Calculated properties

Calculations on mobile holes (h⁺) in InZnAsTe in R3m with HSE06 with spin–orbit coupling yield a S (300 K, doping 1e+18 cm⁻³) of 451 μV/K, a S (300 K, doping 1e+19 cm⁻³) of 258 μV/K, a S (300 K, doping 1e+20 cm⁻³) of 98 μV/K and a S (300 K, doping 1e+21 cm⁻³) of 31 μV/K.
Calculations on W2AgErO8 in C2/m (at 600 K) with r2SCAN yield a median mean free path Λ of thermal energy carriers of 1.9 nm, a median speed of heat-carrying phonons of 1.9 km/s and a median lifetime of the phonons responsible for heat conduction of 1.3 ps.
Calculations on AlSiAsS in P3m1 (at 300 K) with r2SCAN+rVV10 yield a lattice contribution to the thermal conductivity parallel to a of 48 W m-1 K-1, a b-axis lattice thermal conductivity of 48 W m-1 K-1 and a lattice thermal conductivity along the c axis of 2.9 W m-1 K-1.
Calculations on VO2 in Imm2 with r2SCAN+U yield a bulk modulus B of 183 GPa. Experimentally, VO2 (monoclinic M1, P21/c) has a bulk modulus of 213 GPa (300 K, high-pressure powder XRD).
Calculations on NaAsS2 in P21/c with r2SCAN yield a Fröhlich polaron constant α of conduction electrons of 1.30, an electron polaron binding energy E_p of 43 meV, an e⁻ polaron eff. mass of 0.85 m0 and a mean energy of the longitudinal polar phonons of 32 meV.
With r2SCAN, we obtain for BiPbO2Cl in Cmcm a wavenumber ν̃ of the most intense IR line of 301 cm-1, an integrated IR intensity (strongest peak) of 1073 km/mol, a summed IR intensity ΣI_IR of 3588 km/mol and a maximum polar-mode LO frequency ω_LO of 561 cm-1.
With r2SCAN, we obtain for TiLaKO4 in P4/nmm (at 300 K) a 100 × F_cubic/F_harmonic at classical thermal displacements of 14, a four-phonon percentage of the total scattering rate of heat-carrying phonons of 14 and a percentage of lattice thermal conductivity from wave-like tunnelling of 11.
With r2SCAN+rVV10, we obtain for ammonium beryllium borate fluoride in R3 a theoretical band gap E_g of 6.7 eV. In experiments on NH4Be2(BO3)F2 (R32), the optical gap is 8.12 eV (UV absorption edge).
Calculations on AuRb3Si4 in Pmmn with r2SCAN yield an rms vibrational amplitude of Rb in the a direction at 298 K of 0.178 Å, a Rb rms displacement from equilibrium along b, ⟨u_b²⟩^(1/2), at 298 K of 0.218 Å, a Rb c-axis RMS displacement at 298 K of 0.175 Å, an rms vibrational amplitude of Au in the a direction at 298 K of 0.144 Å, an Au rms displacement from equilibrium along b, ⟨u_b²⟩^(1/2), at 298 K of 0.139 Å and an Au c-axis RMS displacement at 298 K of 0.098 Å.
Calculations on ZrLa2CaO6 in R-3 with r2SCAN yield an electronic dielectric constant of 4.28, an ionic part of the relative permittivity of 51.8, an optical refractive index of 2.07, a Δn of 0.058, a sub-bandgap reflectance of 0.121 and an electronic polarisability of 18.5 Å³ per formula unit.
With r2SCAN+U+rVV10, we obtain for molybdenum(III) bromide in P63/mcm a total magnetic moment per atom of 0.0 μB per atom.
Calculations on IrMnTiGe in F-43m with r2SCAN yield a one-dimensional rms displacement of Ti atoms at 298 K of 0.058 Å, a one-dimensional rms displacement of Mn atoms at 298 K of 0.059 Å, a one-dimensional rms displacement of Ir atoms at 298 K of 0.054 Å and a one-dimensional rms displacement of Ge atoms at 298 K of 0.062 Å.
Calculations on GaAgTeS in Cc with HSE06 yield an electronic dielectric constant of 7.30, an optical refractive index of 2.70, a Δn of 0.089, a sub-bandgap reflectance of 0.211 and an electronic polarisability of 16.4 Å³ per formula unit.
Calculations on octalithium silicate in P63cm with r2SCAN yield an upper limit of the energy barrier to polarisation reversal of 136 meV/atom, an upper bound on the polar well depth of 136 meV/atom, an upper limit on the intrinsic ferroelectric switching field E_sw of 354 MV/cm and a total-energy difference E(nonpolar reference) − E(polar) of 136 meV/atom.
With HSE06 with spin–orbit coupling, we obtain for mobile holes (h⁺) in GaSc2F9 in P-3m1 a S (900 K, doping 1e+18 cm⁻³) of 894 μV/K, a S (900 K, doping 1e+19 cm⁻³) of 696 μV/K, a S (900 K, doping 1e+20 cm⁻³) of 497 μV/K and a S (900 K, doping 1e+21 cm⁻³) of 299 μV/K.
Calculations on Y2TeO6 in P212121 with r2SCAN yield a total (electronic + ionic) dielectric constant of 12.